DFT results

PBE+D3 run on Hg (P6/mmm, No. 191), -1.6% uniaxial strain along [0001] finished: calculated energy band gap = 0.0 eV [experimental value: unstrained Hg (solid): band gap = 0 eV (a metal, no gap)]
GGA-PBEsol run on Fe2CSe (Pmc21), on the lattice of Fe2CTe finished: magnetic moment = 0.5 μB per atom
r2SCAN+D3(BJ) run on SiC (P6̄m2, No. 187) finished: average volume per atom = 9 Å3/atom [experimental value: SiC (24-layer polytype, R3m): volume = 10.37 Å³/atom (diffraction)]
MACE-MPA-0 (machine-learned potential) run on palladium gold copper silicide Pd₂Au₃Cu₂Si₃ (P2/m, No. 10), +0.8% uniaxial strain along [010] finished: average volume per atom = 16 Å3/atom
GGA-PBEsol run on In3P2As (I-4m2) finished: E_f = -0.2 eV atom⁻¹
HSE06@PBE run on HfZrO4 (Cmmm), -1.6% uniaxial strain along [001] finished: calculated energy band gap = 5.6 eV
MACE-MPA-0 (machine-learned potential) run on cobalt platinum silicide CoPt₃Si₈ (Cmmm, No. 65) finished: minimum optical phonon frequency ω_min at the Γ point (imaginary modes negative) = 43.80 cm^-1
r²SCAN run on titanium molybdenum nitride TiMoN₂ (P6̄m2, No. 187), -1.5% biaxial strain in the (0001) plane finished: density of states within about 0.2 eV of the Fermi energy = 0.491 states/eV per atom, energy relative to the unstrained structure = 5.669 meV per atom, half-trace of the in-plane stress tensor (compression negative) = -6.255 GPa
PET-MAD-S 1.6 (machine-learned potential) run on ordered HgS₀.₅Se₀.₅ (P3m1, No. 156), on the lattice of Cd2SSe finished: minimum optical phonon frequency ω_min at the Γ point (imaginary modes negative) = 19.10 cm^-1
GGA-PBEsol run on Ir-Cu-Al compound IrCuAl₂ (P6₃mc, No. 186), +1.2% uniaxial strain along [1-100] finished: calculated energy band gap = 0.0 eV
GGA-PBEsol run on Mg3MnO4 (Pm-3m) finished: magnetic moment = 0.0 μB per atom
MACE-MPA-0 (machine-learned potential) run on Cs2Y2S3O (Pm) finished: Hill-averaged shear modulus GH = 22.01 GPa, VRH-averaged elastic modulus E = 55.25 GPa, Poisson's ratio (Voigt–Reuss–Hill average) = 0.255, isotropic aggregate VP = 3.980 km s⁻¹, shear sound speed (polycrystalline) = 2.282 km s⁻¹, Debye temperature derived from elastic moduli = 250.7 K
r²SCAN run on moganite (SiO₂), +2% uniaxial strain along [001], other dimensions held finished: me* = 0.50 m_0 [experimental value: SiO2 (amorphous): electron mass = 0.5 m_e (film, tunnelling effective mass, thermally grown thin oxide, Fowler-Nordheim tunnelling)]
HSE run on ordered Si₀.₅Ge₀.₂₅Sn₀.₂₅ (P4̄m2, No. 115), -0.75% biaxial strain in the (001) plane finished: calculated minimum vertical band gap = 0.847 eV
PBE+U run on Ca5V2BiO10 (P1) finished: average volume per atom = 14 Å3/atom
rSCAN run on cesium lead iodide CsPbI₃ (I4/mcm, No. 140) finished: harmonic mean of the directional hole effective masses = 0.206 m_0
PET-OMAD-S+D3(BJ) (machine-learned potential) run on demicheleite-(I) (BiSI) (Pnma, No. 62), +1.5% uniaxial strain along [010] finished: average volume per atom = 27 Å3/atom [experimental value: unstrained BiSI (Pnma): volume = 29.62 Å³/atom (diffraction)]
r²SCAN run on HgZn₃S₂Se₂ (Cm, No. 8) finished: shortest bond length from Hg to its first coordination sphere = 2.520 angstrom, largest Hg–ligand distance in the first coordination shell = 2.631 angstrom
Stillinger-Weber (force field) run on ordered CdS₀.₅Te₀.₅ (P4̄m2, No. 115), +1.5% biaxial strain in the (110) plane finished: minimum optical phonon frequency ω_min at the Γ point (imaginary modes negative) = 100.1 cm^-1
rigid-ion Morse (force field) run on magnesium zinc oxide Mg₄Zn₃O₇ (R3m, No. 160) finished: average volume per atom = 9 Å3/atom
r2SCAN+D3(BJ) run on LiSr3TaO6 (R-3c) finished: K0 = 105 GPa
r²SCAN run on KSrCO₃F (P6̄m2, No. 187), -0.75% uniaxial strain along [0001] (remark: without LO-TO splitting) finished: highest-frequency Γ mode without LO–TO splitting = 1441 cm^-1
PBE+D3(BJ) run on Al₄TeSe₂S (P3m1, No. 156) finished: harmonic mean of the directional hole effective masses = 0.314 m_0, Hill-averaged shear modulus GH = 18.44 GPa, VRH-averaged elastic modulus E = 46.01 GPa, elastic stiffness c11 = 90.30 GPa, elastic stiffness c12 = 23.58 GPa
GGA-PBEsol run on Hf4MoN5 (R-3m) finished: density of states within about 0.2 eV of the Fermi energy = 0.390 states/eV per atom
PET-OMat-S (machine-learned potential) run on tantalum tungsten oxide TaWO₅ (Pmma, No. 51) (remark: without LO-TO splitting) finished: highest-frequency Γ mode without LO–TO splitting = 856 cm^-1
GGA-PBEsol run on magnesium zinc oxide Mg₂ZnO₃ (P3̄m1, No. 164), -0.5% biaxial strain in the (11-20) plane finished: calculated minimum vertical band gap = 3.169 eV
GGA-PBEsol run on calcium lanthanum niobium oxide Ca₂LaNbO₆ (Pmm2, No. 25) finished: calculated density = 4.000 g cm⁻³, ⟨dNN⟩ = 2.042 angstrom, a-axis length = 3.887 angstrom, length of lattice vector b = 7.766 angstrom, cell length c = 5.610 angstrom, average distance from the La site to its 5 nearest neighbors = 2.305 angstrom
PBEsol+D3(BJ) run on InGaAsSb (Pmm2, No. 25), +1.5% biaxial strain in the (001) plane (remark: without LO-TO splitting) finished: highest-frequency Γ mode without LO–TO splitting = 224 cm^-1
GFN1-xTB (tight binding) run on NbWSe4 (P-6m2) finished: average volume per atom = 18 Å3/atom
GGA-PBEsol run on ordered Hg₀.₅Zn₀.₅S (Cm, No. 8), -1.5% biaxial strain in the (010) plane finished: calculated minimum vertical band gap = 0.572 eV
PET-OMat-S (machine-learned potential) run on PbGe (F-43m) finished: Hill-averaged shear modulus GH = 22.12 GPa, VRH-averaged elastic modulus E = 54.05 GPa, elastic stiffness c11 = 54.80 GPa, elastic stiffness c12 = 21.16 GPa, elastic stiffness c44 = 26.57 GPa
GGA-PBEsol run on zincblende GeC (F4̄3m, No. 216), -2.25% biaxial strain in the (110) plane, other dimensions held finished: ⟨dNN⟩ = 1.939 angstrom, shortest bond length from Ge to its first coordination sphere = 1.939 angstrom, largest Ge–ligand distance in the first coordination shell = 1.954 angstrom